Formula; Symmetry; Case; lab value; Functional; Remark; Result
NbWCr2N2; P4/nmm; (100) surface, 7.5 Å film; -; MACE-MPA-0 (machine-learned potential); -; surface energy 2.51 J/m^2
LaYGeI2; R3m; sheet, 1 layer; -; PET-MAD-S 1.6 (machine-learned potential); doubtful: it includes the strain energy of another functional's geometry; E_form -1.56 eV per atom
TiMo(001) surface; P2_1/m, no. 11; 15.2 Å film; -; GGA-PBE; -; "mean nearest-neighbour (NN) spacing 2.589 angstrom; slab thickness between the outermost nuclei 13.57 angstrom; minimum interatomic distance 2.456 angstrom"
BN; P-6m2; sheet, 3 layers; BN (hexagonal (h-BN), P63/mmc): smallest direct gap = 6.4 eV (film, 300 K, photocurrent spectroscopy); GLLB-SC; -; calculated minimum direct band gap 7.670 eV
M'-LuTaO4; P2/c; -; -; GGA-PBE; doubtful: it includes the strain energy of another functional's geometry; E_form -3.28 eV per atom
Ag4Al(10-11) surface; R-3m, no. 166; 7.5 Å film; -; MACE-MPA-0 (machine-learned potential); -; surface energy 0.80 J/m^2
HfFeSi; Pnma, no. 62; -; -; GGA-PBEsol; -; average volume per atom 14.1 Å3/atom
Ga2AlPAs2; P3m1; (11-20) surface, 4.0 Å film; -; GGA-PBE; -; calculated energy band gap 1.82 eV
MgO; -; slab model of the (10-10) surface, about 12 Å thick, with Ni for the outermost Mg; -; GGA-PBEsol; -; electron work function 5.55 eV
Hg3ZnSe2Te2; Pm; -; -; PET-MAD-S 1.6 (machine-learned potential); -; bulk modulus B0 43 GPa
CaFCl(11-20) surface; P6_3/mmc, no. 194; 7.8 Å film; -; revPBE; doubtful: it includes the strain energy of another functional's geometry; surface energy 0.31 J/m^2
In4Te3(10-11) surface; R-3m, no. 166; 11.1 Å film; -; GGA-PBEsol; -; electron work function 4.23 eV
tetragonal chalcocite (Cu2S); -; substitutional P on the S site (PS), 25% P; -; r²SCAN; -; "cell length a 3.986 angstrom; c 11.01 angstrom; ⟨d⟩ from the doped site to its 6 NNs 2.278 angstrom; per-atom volume change ΔV/V0 0.159 %"
Zn3CdAs8; C222, no. 21; -; -; GGA-PBEsol; doubtful: the gap is so narrow that the bands may be inverted; average electron effective mass 0.18 m_e
Pb3GeSi3C5; P3m1, no. 156; substitutional Bi on the Pb site (BiPb) (site 1 of 3), 1 in 9; -; vdW-DF-C09; doubtful; "net spin magnetisation per cell 0.132 Bohr magnetons; highest spin magnetic moment among all atomic sites 0.023 Bohr magnetons"
TlZn3; Immm, no. 71; -; -; GGA-PBEsol; -; average distance from Zn to its 12 nearest neighbors 3.001 angstrom
hexagonal WN(11-20) surface; P-6m2, no. 187; 7.2 Å film; -; GGA-PBE; -; DOS within ~0.2 eV of EF 0.643 states/eV per atom
HfTiN; Cmmm; (010) surface, 7.5 Å film; -; GGA-PBEsol; -; surface energy 2.82 J/m^2
β-Si3N4; -; -; Si3N4 (c (cubic), Fd-3m): band gap = 4.8 eV; GGA-PBE; -; calculated minimum direct band gap 4.410 eV
Rh2O3(0001) surface; R-3c, no. 167; 9.4 Å film; bulk Rh2O3 (corundum, R-3c): optical gap = 1.22 eV (298 K, indirect, reflectance); revPBE; -; calculated energy band gap 0.45 eV
SnSeS; P1; sheet, 2 layers; -; PBE+D3(BJ); doubtful; electron affinity 5.31 eV
PbSiGe2; R3m; (11-20) surface, 10.6 Å film; -; GGA-PBE; -; electron work function 4.52 eV
BaSi2(11-20) surface; P6/mmm, no. 191; 12.3 Å film; -; LDA; -; electron work function 3.25 eV
Lu2Si4TaNbO16; P-4m2, no. 115; neutral vacant Si site (VSi) (site 1 of 3), 24-atom cell; -; rSCAN; -; "net spin magnetisation per cell 2 Bohr magnetons; highest spin magnetic moment among all atomic sites 0.885 Bohr magnetons"